compound  symmetry  system  experiment  method  remark  result
K2TaNbO6  Pm  neutral V(O) defect (site 5 of 5), 30 atoms/cell  -  DFT (PBEsol)  doubtful: the moment doesn't fit the electron count, so bands are partly filled on this k-mesh  total magnetic moment per cell 0.666 μ_B; largest atomic spin magnetic moment 0.077 μ_B
HfZrSe4  P-3m1  neutral V(Se) defect (next to 3 Hf), 24 atoms/cell  -  PBE+D3(BJ)  doubtful: the moment doesn't fit the electron count, so bands are partly filled on this k-mesh  computed HOMO-LUMO gap 0.000 eV
GaAlP2  P3m1  (11-20) facet, 5.8 Å thin film  -  DFT (PBEsol)  -  mean nearest-neighbor separation 2.327 Å; slab thickness d between the centres of the outermost atoms 4.217 Å; smallest interatomic separation 2.296 Å
chalcopyrite AgGaS2  I-42d  (110) surface, 4.0 Å film  -  DFT (PBEsol)  -  mean nearest-neighbor separation 2.286 Å; slab thickness d between the centres of the outermost atoms 3.086 Å; smallest interatomic separation 2.238 Å
rocksalt HfN  Fm-3m  Ta(Hf) defect, substitution level 1/16  -  DFT-LDA  -  unit-cell edge length a 4.458 Å; average nearest-neighbor distance at the 6-coordinate dopant site 2.234 Å; ΔV_atom/V_atom -0.533 %
Lu2YN3  Immm  (010) facet, 7.2 Å thin film  -  DFT (PBEsol)  -  E_vac − E_VBM 2.94 eV
Ti2NCl  P-6m2  (11-20) surface, 7.5 Å film  -  DFT-LDA  -  DOS within ~0.2 eV of EF 0.802 states/eV per atom
MgMnTe2  P3m1  neutral Mn-on-Mg antisite (site 3 of 3), 36-atom cell, from the pure elements  -  SevenNet-0 (machine-learned potential)  -  E_form 1.59 eV
Cu2ZnGeSe4  I-4  Al substituting for Zn, 1 in 4  undoped Cu2ZnGeSe4 (I-4): band gap 1.38 eV (powder, diffuse reflectance)  PBE+rVV10L  -  computed largest eigenvalue gap in the neighborhood of the Fermi level 0.238 eV; computed HOMO-LUMO gap 0.000 eV
MoMn  Cmmm  -  -  MACE-MPA-0 (machine-learned potential)  -  cell volume per atom 13.7 Å3/atom
TaNbCN  P3m1  (11-20) facet, 7.5 Å thin film  -  DFT (PBEsol)  -  vacuum work function 4.24 eV
Rb4VS4  P-43m  neutral S(i) defect, 36 atoms/cell  -  r2SCAN meta-GGA  -  DOS within ~0.4 eV of EF 0.269 states/eV per atom; spin polarisation near the Fermi level 51.68 %; total magnetic moment per cell 2.071 μ_B; largest atomic spin magnetic moment 0.996 μ_B
MgSnN2  R3m  (11-20) facet, 3.4 Å thin film  -  r2SCAN+rVV10  doubtful: it includes the strain energy of another functional's geometry  specific surface energy 1.45 J m⁻²
Th4As3PTe4  I-42m  -  -  SevenNet-l3i5 (machine-learned potential)  doubtful: the cell and its end members may not have kept one structure  excess enthalpy over a mechanical mixture of P4/nmm ThAsTe and P4/nmm ThPTe -2.258 meV per atom
BaCuRuAs2  I-4m2  neutral V(Ru) defect, 25 atoms/cell  -  DFT (PBE)  -  average outward movement of the atoms coordinating the defect site 0.041 Å; maximum host-atom displacement 0.073 Å
Fe  Fm-3m  -  Fe (Im-3m): shear modulus 81 GPa (298 K), Young's modulus 211.4 GPa (293 K, soft); Fe (α, bcc, Im-3m): Poisson's ratio 0.28  EAM (force field)  -  polycrystalline shear modulus in the Voigt-Reuss-Hill approximation 28.67 GPa; E_Hill 78.59 GPa; single-crystal elastic constant C11 105.5 GPa; single-crystal elastic constant C12 98.75 GPa; single-crystal elastic constant C44 80.00 GPa; VRH Poisson's ratio 0.370
K2TiF6  P-3m1  (10-10) facet, 19.8 Å thin film  -  DFT (PBE)  -  computed Eg (direct) 4.933 eV
Sn3CGe2  P3m1  -  -  r2SCAN meta-GGA  -  cell volume per atom 24.4 Å3/atom
Al5InP6  Cm  (010) facet, 17.6 Å thin film  -  DFT (PBEsol)  -  conduction band minimum below the vacuum level 4.58 eV
Ga2AlAs2Sb  Imm2  (010) facet, 8.3 Å thin film  -  DFT (PBEsol)  -  conduction band minimum below the vacuum level 4.10 eV
Na2MgSiO4  Pc  neutral V(Na) defect (site 2 of 2), 32-atom supercell, referenced to the pure elements  -  WC  doubtful: it includes the strain energy of another functional's geometry  E_form 4.58 eV
WAsBr  -  P(As) defect in a sheet, +2% in-plane biaxial strain, 1 in 12 substituted  -  vdW-DF-cx  doubtful  conduction band minimum below the vacuum level 5.32 eV
Hg2ZnTe3  P1  Sb(Te) defect (site 5 of 6), substitution level 1/12  -  r2SCAN meta-GGA  -  unit-cell edge length a 4.473 Å; b-axis lattice constant 7.889 Å; c-axis length 11.99 Å; average nearest-neighbor distance at the 4-coordinate dopant site 2.694 Å; ΔV_atom/V_atom -0.584 %
In2AsSb  P3m1  (11-20) facet, 6.7 Å thin film  -  DFT (PBEsol)  -  specific surface energy 0.43 J m⁻²